DFT results

When Cs3TaO8 (I-42m) is calculated with r2SCAN, the V/N is 19.1 Å³ per atom. We ran r²SCAN+rVV10 on SnIn6Te10 (C2) and found that its V/N is 36.0 Å³ per atom. We ran r2SCAN on Sc5RhAg4 (P4/mmm) and found that its V/N is 19.2 Å³ per atom. We ran r2SCAN on In3CuSr2 (Fmmm) and found that its V/N is 28.4 Å³ per atom. When RbMnCrSe3 (P21/m) is calculated with r²SCAN+rVV10, the V/N is 25.1 Å³ per atom. We ran r2SCAN on CoFeLa2Ge4 (Amm2) and found that its V/N is 19.8 Å³ per atom. We ran r²SCAN+rVV10 on AlCeLa2Br3 (P4/mmm) and found that its V/N is 32.9 Å³ per atom. We ran r2SCAN on ScAlSi2 (I-4m2) and found that its V/N is 15.7 Å³ per atom. Experiment gives RePOCl8 (Pnma) a volume of 25.68 Å³/atom (diffraction). When RePOCl8 (Pnma) is calculated with r²SCAN+rVV10, the V/N is 24.6 Å³ per atom. We ran r2SCAN on La2Ir4SnSi3 (P-4m2) and found that its V/N is 18.6 Å³ per atom. We ran r2SCAN on Al2Pt2CoFeTi2 (P-4m2) and found that its V/N is 13.9 Å³ per atom. We ran r2SCAN on Na2N2O3·H2O (Pbcm) and found that its V/N is 10.1 Å³ per atom. When RhInBi2O6 (P21/c) is calculated with r2SCAN, the V/N is 13.2 Å³ per atom. When Na2UMoO6 (P21/c) is calculated with r²SCAN+U, the V/N is 12.7 Å³ per atom. When Pb2CaTeO6 (P21/c) is calculated with r2SCAN, the V/N is 14.5 Å³ per atom. When Ir2CuSn4 (R-3m) is calculated with r2SCAN, the V/N is 20.3 Å³ per atom. When InLi (Fd-3m) is measured, the volume is 19.53 Å³/atom (diffraction). When B32 InLi is calculated with r2SCAN, the V/N is 19.9 Å³ per atom. When Au8Pd2Sc (C2/m) is calculated with r2SCAN, the V/N is 17.1 Å³ per atom. We ran r2SCAN on AlTi (Pmma) and found that its V/N is 16.2 Å³ per atom. We ran r2SCAN on MgHfZr2N4 (P2/m) and found that its V/N is 11.6 Å³ per atom. When SrBa2B6O12 (R-3c) is calculated with r2SCAN, the V/N is 13.2 Å³ per atom. When IrRhZr (P63/mmc) is calculated with r2SCAN, the V/N is 16.1 Å³ per atom. We ran r2SCAN on U2PaCs3O9 (P-3m1) and found that its V/N is 17.0 Å³ per atom. We ran r²SCAN+rVV10 on RbCaSbS4 (P21/m) and found that its V/N is 28.4 Å³ per atom.